DFT results

We ran HSE06 on RuF2I2 (space group Cmmm) and found that its calculated band-gap energy is 1.29 eV.

We ran HSE06+D3 on C22F14 (space group P21/c) (-3% biaxial strain in the (010) plane, other dimensions held) and found that its calculated band-gap energy is 1.07 eV. Measurements on C22F14 (P21/c) find an optical gap of 1.78 eV (film, spectroscopic ellipsometry).

When C28H20N2O4 (space group C2/c) is calculated with DD-r2SCANH, the calculated band-gap energy is 2.55 eV.

When W4Se3Te5 (space group Cm) is calculated with r2SCAN+rVV10, the calculated band-gap energy is 0.91 eV.

We ran RS-DDH on HgKRbTe (space group F-43m) and found that its calculated band-gap energy is 2.69 eV.

When AlRbSe2O8 (space group P-3m1) (P = 8 GPa) is calculated with GLLB-SC, the calculated band-gap energy is 6.14 eV.

We ran rev-vdW-DF2 on TlSiTe3 (space group C2/m) and found that its calculated band-gap energy is 0.00 eV.

When PbCaGe2O6 (space group Fm-3m) is calculated with PBEsol (remark: doubtful: the gap is so narrow that the bands may be crossed or inverted), the calculated band-gap energy is 0.14 eV.

When gallium trichloride (space group P21/c) (P = 8 GPa) is calculated with evGW0@PBEsol, the calculated band-gap energy is 5.46 eV.

When CsCl-type cesium bromide (-1.6% isotropic strain within the (110) plane) is calculated with EV93, the calculated band-gap energy is 5.30 eV. In experiments on unstrained CsBr (Pm-3m), the band gap is 7.3 eV.

When GaAuSe2 (space group P42/m) is calculated with LDA (remark: doubtful: it relaxed to a cell whose proportions differ from the given one's by over 8%), the calculated band-gap energy is 1.56 eV.

We ran r2SCAN+rVV10 on Fe3SrBa2O9 (space group P-3m1) and found that its calculated band-gap energy is 0.00 eV.